{"compound": "rock-salt RbBr", "space_group": "Fm-3m", "method": "revPBE", "high-frequency dielectric constant": 2.32, "experiment": "electronic permittivity = 2.3"}
{"compound": "GaBr₃", "space_group": "P2₁/c", "method": "PET-OMATPES (a learned potential that was trained on r2SCAN), at its own relaxed structure and not DFT's", "volume per atom [Å³/atom]": 34.9, "experiment": "volume = 32.76 Å³/atom (diffraction)"}
{"compound": "Heusler Co₂MnSi", "space_group": "Fm3̄m", "method": "revPBE", "volume per atom [Å³/atom]": 11.3, "experiment": "volume = 11.09 Å³/atom (diffraction)"}
{"compound": "TlGaTe2", "space_group": "I4/mcm", "method": "PBEsol", "a-axis length [Å]": 8.350, "c-axis lattice parameter [Å]": 6.766, "experiment": "a = 8.429, c = 6.865 Å (diffraction)"}
{"compound": "BN", "space_group": "F-43m", "method": "r2SCAN+D3", "bulk modulus K [GPa]": 396, "experiment": "bulk modulus = 400 GPa (zinc blende, Brillouin scattering)"}
{"compound": "MgAl₂O₄ spinel", "space_group": "Fd3̄m", "method": "B3LYP", "effective isotropic shear modulus μ [GPa]": 108, "E_iso [GPa]": 274, "polycrystalline Poisson's ratio ν": 0.265, "C11 [GPa]": 279, "C12 [GPa]": 152, "C13 [GPa]": 152, "experiment": "shear modulus = 106 GPa (294 K, impulse excitation of vibration), Young's modulus = 238 GPa (spinel, ceramic, 298 K), Poisson's ratio = 0.27 (294 K, impulse excitation of vibration), C11 = 279 GPa (spinel, single crystal, 298 K), C12 = 153.7 GPa (spinel, single crystal)"}
{"compound": "Cs₂AgBiCl₆ double perovskite", "method": "r²SCAN", "effective isotropic shear modulus μ [GPa]": 10.4, "E_iso [GPa]": 27.7, "polycrystalline Poisson's ratio ν": 0.335, "C11 [GPa]": 45.6, "C12 [GPa]": 19.2, "C13 [GPa]": 19.2, "experiment": "C11 = 42.8 GPa (single crystal, 293 K, Brillouin light scattering), C12 = 21.2 GPa (single crystal, 293 K, Brillouin light scattering)"}
{"compound": "FeSi-type OsSi", "space_group": "P213", "method": "r2SCAN+rVV10", "volume per atom [Å³/atom]": 13.4, "experiment": "volume = 13.22 Å³/atom (diffraction)"}
{"compound": "RuO2", "space_group": "P42/mnm", "method": "HSEsol", "calculated minimum direct band gap [eV]": 0.40}
{"compound": "monazite-type SrSeO₄", "method": "r2SCANh", "calculated minimum direct band gap [eV]": 5.80}
{"compound": "titanite-type CaSi₂O₅", "space_group": "C2/c", "method": "PBE, Reuss's bound, as under hydrostatic pressure", "bulk modulus K [GPa]": 155, "experiment": "bulk modulus = 178.2 GPa (titanite structure, A2/a, isothermal, high-pressure phase, K' fixed at 4, high-pressure X-ray diffraction)"}
{"compound": "Heusler Rh2CuSn", "space_group": "Fm-3m", "method": "r2SCANh", "formation enthalpy [eV atom⁻¹]": -0.46}
{"compound": "rock-salt ThN", "space_group": "Fm3̄m", "method": "revTPSS", "a-axis length [Å]": 5.155, "experiment": "a = 5.159 Å (NaCl type, 298 K, melted, up to 1.2% oxygen impurity, Debye-Scherrer X-ray diffraction)"}
{"compound": "PtPb", "space_group": "P63/mmc", "method": "HSE06", "a-axis length [Å]": 4.303, "c-axis lattice parameter [Å]": 5.499, "experiment": "a = 4.26, c = 5.47 Å (B8_1)"}
{"compound": "MnBr₂", "space_group": "P3̄m1", "method": "optB88-vdW", "calculated minimum direct band gap [eV]": 1.93, "experiment": "MnBr2 (P-3m1): band gap = 4.4 eV (film, 1 layer, 1.7 K, scanning tunnelling spectroscopy)"}
{"compound": "Ba₃MgSb₂O₉", "space_group": "P6₃/mmc", "method": "HSE06+D3", "high-frequency dielectric constant": 3.58}
{"compound": "tetragonal MgF₂", "method": "vdW-DF-cx", "volume per atom [Å³/atom]": 11.2, "experiment": "volume = 10.87 Å³/atom (diffraction)"}
{"compound": "ScCl₃", "space_group": "R3̄", "method": "rev-vdW-DF2", "a-axis length [Å]": 6.349, "c-axis lattice parameter [Å]": 17.624, "experiment": "a = 6.384, c = 17.78 Å (BiI3 type)"}
{"compound": "rock-salt MgS", "space_group": "Fm-3m", "method": "revPBE", "bulk modulus K [GPa]": 70, "experiment": "bulk modulus = 78.9 GPa"}
{"compound": "cubic KTaO₃", "system": "on the r2SCAN structure", "method": "r2SCAN with independent particles and HSE06's gap, at long wavelengths", "refraction index": 2.11, "birefringence Δn": 0.000, "experiment": "refractive index = 2.24 (cubic perovskite, single crystal, paraelectric phase)"}
{"compound": "vacancy-ordered double perovskite Rb₂SnBr₆", "space_group": "Fm3̄m", "method": "r2SCAN+D4", "a-axis length [Å]": 10.674, "experiment": "a = 10.577 Å (single crystal, 101 K, single-crystal X-ray diffraction)"}
{"compound": "MnGeP2", "space_group": "I-42d", "system": "on the r2SCAN structure", "method": "r2SCAN0", "calculated E_gap [eV]": 2.69}
{"compound": "zinc-blende AlN", "method": "r2SCAN+D3", "a-axis length [Å]": 4.356, "experiment": "a = 4.38 Å (zincblende, 298 K)"}
{"compound": "CrCl₂", "space_group": "Pnnm", "method": "HSEsol", "a-axis length [Å]": 6.009, "unit cell dimension b [Å]": 6.642, "c-axis lattice parameter [Å]": 3.428, "experiment": "a = 6.624, b = 5.974, c = 3.488 Å (X-ray powder diffraction, on the paper's own axes)"}
{"compound": "fcc Ir", "method": "vdW-DF3-opt2", "volume per atom [Å³/atom]": 14.3, "experiment": "volume = 14.15 Å³/atom (diffraction)"}
{"compound": "HoVO₄", "space_group": "I4₁/amd", "method": "revPBE", "a-axis length [Å]": 7.220, "c-axis lattice parameter [Å]": 6.324, "experiment": "a = 7.121, c = 6.293 Å"}
{"compound": "Ba₃Er₂P₄S₁₆", "space_group": "Pbcn", "method": "RPBE", "a-axis length [Å]": 19.952, "unit cell dimension b [Å]": 10.638, "c-axis lattice parameter [Å]": 12.999, "experiment": "a = 19.078, b = 10.241, c = 12.568 Å (293 K, diffraction, on the paper's own axes)"}
{"compound": "cubic ZnSe", "system": "on the r2SCAN structure", "method": "G₀W₀@r2SCAN", "calculated minimum direct band gap [eV]": 2.76, "experiment": "band gap = 2.67 eV (cubic, 300 K)"}
{"compound": "NdFeO3", "space_group": "Pnma", "method": "r2SCAN+U", "formation enthalpy [eV atom⁻¹]": -2.81, "experiment": "formation enthalpy = -1362 kJ/mol, or -2.824 eV/atom (298.15 K)"}
{"compound": "TiNiSb", "space_group": "F-43m", "method": "r²SCAN", "formation enthalpy [eV atom⁻¹]": -0.55}
{"compound": "BeBr₂", "space_group": "Ibam", "method": "B3LYP", "remark": "it relaxed far from the starting structure", "a-axis length [Å]": 9.655, "unit cell dimension b [Å]": 17.623, "c-axis lattice parameter [Å]": 5.656, "experiment": "a = 5.569, b = 10.405, c = 5.543 Å (diffraction, on the paper's own axes)"}
{"compound": "chalcocyanite (CuSO₄)", "method": "r2SCAN0", "Cu spin moment [Bohr magnetons]": 0.83, "experiment": "ordered moment = 0.8 μB (CuSO4 type, for Cu, neutron diffraction)"}